VAu2 (Cmcm): theory against experiment

Volume
- calculated, HSE06: 17.03 Å³/atom
- calculated, B3LYP: 18.11 Å³/atom
- calculated, vdW-DF3-opt2: 16.29 Å³/atom
- calculated, optB86b-vdW: 16.31 Å³/atom
- calculated, revTPSS: 16 Å³/atom
- calculated, LDA: 15.19 Å³/atom
- calculated, PBE+D3: 16 Å³/atom
- calculated, OFR2: 16.22 Å³/atom
- calculated, r²SCAN: 16.7 Å³/atom
- calculated, GGA-PBE: 16.75 Å³/atom
- calculated, revPBE+D3: 15.69 Å³/atom
- calculated, BEEF-vdW: 17.49 Å³/atom
- calculated, PBE0: 17.05 Å³/atom
- calculated, GGA-PBEsol: 16.02 Å³/atom
- experiment: 15.93 Å³/atom (diffraction)